## B₄AsP₃ (P3m1), start: r²SCAN
G0W0@r²SCAN results
smallest vertical quasi-particle gap at the G₀W₀ level with an r²SCAN reference: 3.58 eV
ΔEg (direct minus fundamental, G0W0 from r²SCAN): 1.76 eV

## LaThCN (P4/nmm)
r2SCAN meta-GGA results
shear modulus G: 70 GPa
Young's modulus: 178 GPa

## orthorhombic tungsten phosphide
HSE06 hybrid DFT results
formation energy: -0.42 eV/atom

## LaNdCu₂O₂Se₂ (Pmma)
HSE06 hybrid DFT results
formation energy: -2.16 eV/atom

## hafnium(IV) nitride (Pnma)
DFT (PBEsol) results
shear modulus G: 131 GPa
Young's modulus: 333 GPa

## NaBiS2 (I41/amd)
r²SCAN+rVV10 results
formation energy: -0.87 eV/atom

## CdGeN2 (I-42d)
r2SCAN meta-GGA results
high-frequency dielectric constant ε∞ (r2SCAN): 6.28

## zinc zirconium nitride (ZnZr₈N₄) (I4/m), (100) surface plane
r2SCAN meta-GGA results
surface energy: 1.77 J/m2

## chalcopyrite CuBTe₂
the study of doping limits (r²SCAN, against HSE06's band edges) results
p-type pinning energy relative to the VBM: -0.97 eV
n-type doping limit below the conduction band minimum: 1.51 eV

## wulfenite (lead molybdate) (I4₁/a)
the study of doping limits (r²SCAN, against HSE06's band edges) results
n-type doping limit below the conduction band minimum: 0.29 eV

## palladium(II) oxide (Fm3̄m)
r2SCAN meta-GGA results
formation energy: -0.17 eV/atom
observed: PdO (P42/mmc): formation enthalpy = -27.6 kcal/mol, or -0.598 eV/atom (298 K)

## strontium tellurate (Pbcn)
G0W0@r²SCAN results
computed G₀W₀ quasiparticle band gap: 5.45 eV

## Li2BaMg2Si2 (R-3m)
r²SCAN+rVV10 results
shear modulus G: 35 GPa
Young's modulus: 83 GPa

## GeSi₄Br₂ (P3̄m1), (101̄0) surface plane
r²SCAN+D4 results
surface energy: 0.83 J/m2

## potassium sodium lithium silicide (K₂₇NaLi₄Si₃₂) (R3)
r2SCAN meta-GGA results
density: 1.70 g cm⁻³
energy above the convex hull of competing phases: 7 meV atom⁻¹
cohesive energy: 2.97 eV/atom

## brownmillerite Sr2In2O5 (Ima2), (011) surface
r2SCAN meta-GGA results
surface energy: 1.19 J/m2

## francium magnesium antimonide (FrMgSb) (Pnma)
HSE06 hybrid DFT results
computed band gap: 1.49 eV

## Li2Mg5N4 (I-42m)
r2SCAN meta-GGA results
atomic volume: 11.2 Å³ per atom

## tin germanide (SnGe₂) (I4₁/amd)
r2SCAN meta-GGA results
net magnetic moment μ: 0.00 μB/atom

## Mn8CoNiPt6 (Cmmm), (110) surface
r2SCAN meta-GGA results
surface energy: 2.07 J/m2

## CuMgHgInS4 (I-4), interstitial H
the study of a defect (r²SCAN, against HSE06's band edges) results
defect formation enthalpy at mid-gap EF under the growth conditions most favourable to the defect: 1.11 eV

## YScCu₅Be₂Al₃ (C2)
r2SCAN meta-GGA results
formation energy: -0.36 eV/atom

## titanium nickel gallium germanide (Ti₄NiGa₁₀Ge) (I4/mmm), (111) surface plane, ISPIN = 1
r2SCAN meta-GGA results
surface energy: 0.82 J/m2

## scandium thallium boride (ScTlB) (R3̄m)
r2SCAN meta-GGA results
bulk modulus K: 93 GPa

## lithium scandium silicide (LiScSi) (F4̄3m)
r2SCAN meta-GGA results
density: 2.15 g cm⁻³
energy above the convex hull of competing phases: 162 meV atom⁻¹
cohesive energy: 3.87 eV/atom

## Ba₃AlO₃NH₂ (Fmm2), (110) surface plane
band alignment in G0W0 (on r²SCAN's bands) results
remark: a learned potential puts a cut that couldn't be used 0.07 J/m² lower
IP (G0W0, most stable surface): 5.51 eV
G0W0 electron affinity: 0.29 eV

## magnesium beryllium telluride (MgBe₃Te₄) (Pmn2₁), Cu-on-Be substitution
r²SCAN, against HSE06's band edges results
copper acceptor ionization energy: 0.74 eV
distance of the deepest charge transition level from the closer band edge: 0.74 eV

## intermetallic PtHg₂ (P6̄2m)
DFT-LDA results
shear modulus G: 17 GPa
Young's modulus: 48 GPa

## sodium strontium indium oxide (NaSrInO₃) (C2/m), H interstitial
a hydrogen-like model (on r²SCAN's band mass) results
remark: a hydrogen-like estimate
HSE06 donor level of Hi below the conduction band minimum: 0.03 eV
distance of the deepest charge transition level from the closer band edge, calculated with HSE06: 0.03 eV

## hafnium germanide (HfGe) (Pnma), (001) surface plane
the study of adsorption in HSE06 (starting from r²SCAN's structures) results
hydrogen adsorption energy calculated with the HSE06 hybrid functional: -0.02 eV
nitrogen adsorption energy calculated with the HSE06 hybrid functional: -0.60 eV
HSE06 adsorption energy difference ΔE_H* − ΔE_N*: 0.57 eV

## Ti₈GeSi₇ (P1̄), (111̄) surface plane
r2SCAN meta-GGA results
surface energy: 1.90 J/m2

## sodium disulfate (C2)
HSEsol results
atomic volume: 13.1 Å³ per atom
observed: Na2S2O7 (P-1): volume = 12.47 Å³/atom (diffraction)